DFT results

Formula; Symmetry; System; Method; Magnetic moment [μB/atom]; experiment
Fe3N; P6322; -; r2SCAN; 1.8; net moment = 1.5 μB/atom
Ca2Eu2As2O; Cmm2; 2 + 2 superlattice; PBEsol; 2.0; -
Y2Co3Ru3Ni4; P6/mmm; 2 + 2 superlattice; r2SCAN; 0.5; -
FeCoRuGe; P3m1; 3 + 3 superlattice; HISS; 1.3; FeCoRuGe (F-43m): saturation moment per atom = 1.25 μB (5 K, isothermal magnetisation)